| Compound | Symmetry | Case | Functional | Remark | Calculated smallest direct gap [eV] | experimental value |
|---|---|---|---|---|---|---|
| RbLuSe2 | R-3m | - | LDA (VWN) | - | 2.218 | - |
| 8H-SiC | P63mc | started as P63mc (form 1) | GFN1-xTB (tight binding) | - | 2.843 | SiC (cubic, F-43m): smallest direct gap = 6.0 eV (300 K) |
| BiAlO3 | R-3c | - | r²SCAN | - | 3.111 | - |
| ZrSe2 | - | sheet | LDA (VWN) | - | 1.014 | - |
| Sc2InAlN4 | Pmmm | -0.75% biaxial strain in the (001) plane | r²SCAN0 | - | 3.008 | - |
| SnGeSeTe | Pm | - | LDA | - | 0.399 | - |
| ordered GeS0.25Te0.75 | Pm | - | r²SCAN+rVV10 | - | 0.236 | - |
| ordered PbS0.5Se0.5 | - | 2D sheet, on the lattice of Sn2SSe | PBEsol | doubtful: the k-points may have missed a band edge, or a crossing of bands | 0.789 | - |
| Al5GaAs4Sb2 | P1 | -2% biaxial strain in the (100) plane | PBE | - | 0.837 | - |
| WSSe | - | 2D sheet, +0.8% biaxial strain in its plane | PBEsol | - | 1.721 | - |
| Cs3AuTe | P63/mmc | at 1 GPa | HSE06@PBE | - | 2.535 | - |
| B2PN | P-4m2 | - | PBE | - | 0.477 | - |
| ordered Sn0.5Si0.5O2 | Cmmm | +1.5% biaxial strain in the (001) plane, other dimensions held | HSE06@PBE | - | 3.297 | - |
| LiIn5Se8 | F-43m | - | r²SCAN | - | 0.338 | - |
| ZrCl4 | P2/c | +1.2% uniaxial strain along [100] | HSE06@PBE | - | 5.197 | - |
| KLiTa2O6 | C2 | +2% biaxial strain in the (010) plane, other dimensions held | PBE0@PBE | - | 6.919 | - |
| In2AlN3 | Cmc21 | - | HSE06 | - | 2.094 | - |
| β-Y2Si2O7 | - | +2.25% shear strain between [010] and [100] | PBEsol | - | 4.742 | - |
| ordered Si0.5Ge0.5 | P3m1 | +1.5% shear strain between [1-100] and [0001] | PBEsol | - | 0.451 | - |
| ordered MoS1.5Te0.5 | - | 2D sheet | r²SCAN | - | 1.571 | - |
| BP | P-6m2 | started as P-6m2 | HSE03 | - | 1.076 | BP (F-43m): smallest direct gap = 4.25 eV (film, photo- and electroreflectance) |
| HfPtSe4 | P2/m | - | PBE+D3(BJ) | doubtful: the gap is so narrow that the bands may be crossed or inverted | 0.574 | - |
| RbAuC2N2 | R-3 | on the lattice of KAuC2N2 | PBE0@PBE | - | 4.585 | - |
| CuBiSeTe | R3m | - | SCAN | - | 0.747 | - |
| SnZnS2 | P-6m2 | on the lattice of PbZnS2 | HSE06@PBE | - | 1.976 | - |
| Zn3InAlO6 | R3m | - | PBEsol | - | 1.340 | - |
| In2TeO | Ima2 | - | SCAN | - | 1.121 | - |
| Ag2FCl | P4/mmm | - | PBE | - | 2.323 | - |
| ordered W0.5Mo0.5S2 | - | 2D sheet | PBE0 | - | 2.941 | - |
| Ge3Si3N8 | Imm2 | - | LDA | - | 2.137 | - |
| AlGaO3 | R-3 | +1.5% biaxial strain in the (0001) plane | HSE06@PBE | - | 5.551 | AlGaO3 (alloy, R-3c): band gap = 6.45 eV (film, XPS energy-loss onset) |
| GaAs | F-43m | on the lattice of GaP | B3LYP | - | 2.517 | unstrained GaAs (sphalerite, F-43m): band gap = 1.43 eV (at Γ) |